{"formula": "Ag5 Zn2", "sg": "P1̄", "xc": "PET-MAD-S 1.6 (machine-learned potential)", "volume [Å³/atom]": 16.4}
{"formula": "As1 La1 Pd1", "sg": "P6̄m2", "xc": "r2SCAN", "volume [Å³/atom]": 22.5}
{"formula": "AuBiAs", "sg": "P213", "xc": "LDA", "volume [Å³/atom]": 23.0}
{"formula": "rock-salt HgS", "sg": "Fm-3m", "xc": "PET-OMat-S (machine-learned potential)", "volume [Å³/atom]": 21.7, "experiment": "HgS (F-43m): volume 25.05 Å³/atom (diffraction)"}
{"formula": "Nb3 O10 V1", "sg": "P1", "case": "(001)-plane biaxial strain: +0.8%", "xc": "r2SCAN", "volume [Å³/atom]": 11.7}
{"formula": "Co1 Pd2 Zn1", "sg": "P4mm", "xc": "LDA", "volume [Å³/atom]": 12.7}
{"formula": "NiVO4", "sg": "Imma", "case": "+1.2% biaxial strain in the (001) plane", "xc": "r2SCAN", "volume [Å³/atom]": 9.9}
{"formula": "InGa4N2As3", "sg": "R3m", "xc": "r2SCAN", "volume [Å³/atom]": 19.0}
{"formula": "Zn4MnSe4Te", "sg": "I-4", "xc": "LDA", "volume [Å³/atom]": 22.8}
{"formula": "Fe1 Ni1 Pt6", "sg": "P4/mmm", "case": "(001)-plane biaxial strain: -1%", "xc": "SevenNet-l3i5 (machine-learned potential)", "volume [Å³/atom]": 14.5}
{"formula": "Cu1 Pd5", "sg": "P6̄2m", "xc": "r2SCAN", "volume [Å³/atom]": 14.5}
{"formula": "Bi4 P1 Sc5", "sg": "Immm", "xc": "PBEsol", "volume [Å³/atom]": 24.5}